First-principles data

As measured, PtSi (Pnma) has a formation enthalpy of -120 kJ/mol (298.15 K). r2SCAN+D3 predicts that orthorhombic platinum silicide (space group Pnma, orthorhombic) has a formation energy per atom of -0.71 eV atom⁻¹. DFT (PBE) gives WAl4 (space group Cm, monoclinic) a volume of 16.2 Å3/atom. Measurements on AlP (F-43m) find a Debye temperature of 687 K (300 K). r2SCAN+D4 predicts that zinc-blende aluminum phosphide (space group F-43m, cubic) has a compressional wave velocity v_p of 8.26 km/s, a v_T of 4.68 km/s and a Debye characteristic temperature of 562 K. In the lab, MnPt (P4/mmm) shows a volume of 14.66 Å³/atom (diffraction). DFT (PBEsol) predicts that platinum manganese (space group P4/mmm, tetragonal) has a volume of 14.0 Å3/atom. Experiment gives KH (Fm-3m) a = 5.71 Å (powder, 300 K). r2SCAN+D4 gives NaCl-type potassium hydride a cell parameter a of 5.628 angstrom. When Ga2Se3 (Cc) is measured, the volume is 24.56 Å³/atom (diffraction). r2SCAN+D3 gives beta-gallium(III) selenide (space group Cc, monoclinic) a volume of 24.6 Å3/atom. LC-ωPBE gives orthorhombic BaZn2As2 (structure from r2SCAN relaxation) a theoretical smallest direct gap of 4.69 eV. r2SCAN+U predicts that barium manganite (space group P6_3mc, hexagonal) (remark: the highest of several in any direction; with HSE06's ε∞) has a longitudinal-optical (LO) phonon frequency at the Brillouin zone center of 690 1/cm. As measured, Ru2TiSi (Fm-3m) has a = 5.96 Å (L2_1, powder, XRD Rietveld refinement). BLYP gives Ru2TiSi (space group Fm-3m, cubic) a cell parameter a of 6.078 angstrom. HSEsol gives KZn4(BO3)3 (space group P2/c, monoclinic) a theoretical energy gap of 4.73 eV. As measured, Mg3Bi2 (P-3m1) has a = 4.653, c = 7.39 Å (trigonal A-type rare earth oxide structure, powder XRD). r2SCAN+rVV10 predicts that alpha-magnesium bismuthide has a cell parameter a of 4.647 angstrom and a c lattice constant of 7.373 angstrom. In experiments on NaSb (P21/c), the band gap is 0.82 eV. CAM-B3LYP gives NaSb (space group P2_1/c, monoclinic) (structure relaxed with r2SCAN+rVV10) a theoretical energy gap of 3.28 eV. Experiment gives Er2CdS4 (Fd-3m) a = 11.19 Å (spinel). rev-vdW-DF2 predicts that Er2CdS4 (space group Fd-3m) has a cell parameter a of 11.135 angstrom. As measured, YbS (Fm-3m) has a = 5.687 Å (NaCl type, 298 K). AM05 predicts that rock-salt ytterbium monosulfide has a cell parameter a of 5.472 angstrom. HSE06+D3 gives triclinic copper tungstate (space group P-1, triclinic) an isotropic shear modulus of 62.7 GPa, a tensile modulus (isotropic) of 162 GPa, an orientation-averaged Poisson's ratio of 0.293, an elastic constant C11 of 209 GPa, an elastic constant C12 of 116 GPa and an elastic constant C13 of 114 GPa. Experiment gives Sr2InNbO6 (phase not stated) a static permittivity of 26 (ceramic, microwave frequency). r2SCAN+rVV10 gives monoclinic double perovskite Sr2InNbO6 a static k value of 23.6. r2SCAN meta-GGA gives Pb4(BO3)2(SO4) (space group P2_1/c, monoclinic) a cohesive energy per atom of 5.04 eV atom⁻¹. Experiment gives HfZn2 (Fd-3m) a = 7.32 Å (experimental value quoted from Drašner and Blažina). r2SCAN+rVV10 predicts that C15 HfZn2 (space group Fd-3m, cubic) has a cell parameter a of 7.257 angstrom. When Sm2O3 (C2/m) is measured, the formation enthalpy is -1822.6 kJ/mol (monoclinic, 298 K). DFT-LDA predicts that B-type samarium oxide has a formation energy per atom of -3.73 eV atom⁻¹. Experiment gives HoPO4 (I41/amd) a bulk modulus of 152 GPa (zircon, single crystal, 300 K, high-pressure single-crystal XRD). optB88-vdW gives HoPO4 (space group I41/amd) a bulk modulus B_0 of 152 GPa. In the lab, Ca3WO6 (P21/c) shows a band gap of 3.6 eV (powder, diffuse reflectance). r2SCAN+rVV10, corrected for spin-orbit coupling predicts that tricalcium tungstate (space group P2_1/c, monoclinic) has a theoretical energy gap of 3.56 eV. Measurements on InF3 (R-3c) find a band gap of 8.2 eV. DD-r2SCANH with spin-orbit coupling predicts that indium fluoride (space group R-3c, rhombohedral) (structure from r2SCAN relaxation) has a theoretical smallest direct gap of 9.85 eV. Experiment gives KIn(TeO3)2 (Pnma) a volume of 16.01 Å³/atom (298 K, diffraction). revPBE+D3 predicts that KIn(TeO3)2 (space group Pnma, orthorhombic) has a volume of 16.2 Å3/atom. an optimally tuned hybrid with spin-orbit coupling gives Ba3P3O10Cl (space group Pca2_1, orthorhombic) (structure from r2SCAN relaxation) a theoretical smallest direct gap of 8.86 eV. Experimentally, PtAs2 (Pa-3) has a bulk modulus of 220 GPa (high-pressure equation of state). PET-OMat, Reuss's bound at 300 K, on a structure that the potential relaxed and DFT didn't predicts that platinum diarsenide (space group Pa-3, cubic) has a bulk modulus B_0 of 135 GPa. rev-vdW-DF2 predicts that K2ZnSn2Se6 (space group P4/ncc, tetragonal) has a formation energy per atom of -0.72 eV atom⁻¹. As measured, KEuGeS4 (P21) has a volume of 25.33 Å³/atom (167 K, diffraction). r2SCAN meta-GGA predicts that KEuGeS4 (space group P21) has a volume of 26.5 Å3/atom. In the lab, Ba2YInSe5 (Cmc21) shows a band gap of 2.31 eV (powder, diffuse reflectance). DD-r2SCANH with spin-orbit coupling predicts that Ba2YInSe5 (space group Cmc2_1, orthorhombic) (structure relaxed with r2SCAN+rVV10) has a theoretical smallest direct gap of 2.37 eV. Experimentally, Mg2Sn (Fm-3m) has a bulk modulus of 41 GPa. BEEF-vdW gives antifluorite Mg2Sn (space group Fm-3m) a bulk modulus B_0 of 39 GPa. revTPSS gives Sc2Co (space group I4/mcm) a magnetization M of 0.00 μB per atom. In experiments on YCo3B2 (P6/mmm), the volume is 11.01 Å³/atom (diffraction). optB86b-vdW gives YCo3B2 (space group P6/mmm, hexagonal) a volume of 10.7 Å3/atom. When CrH (P63/mmc) is measured, a = 2.727 Å (hcp). r2SCAN+D3 predicts that hexagonal CrH (space group P63/mmc) has a cell parameter a of 2.788 angstrom and a c lattice constant of 4.494 angstrom.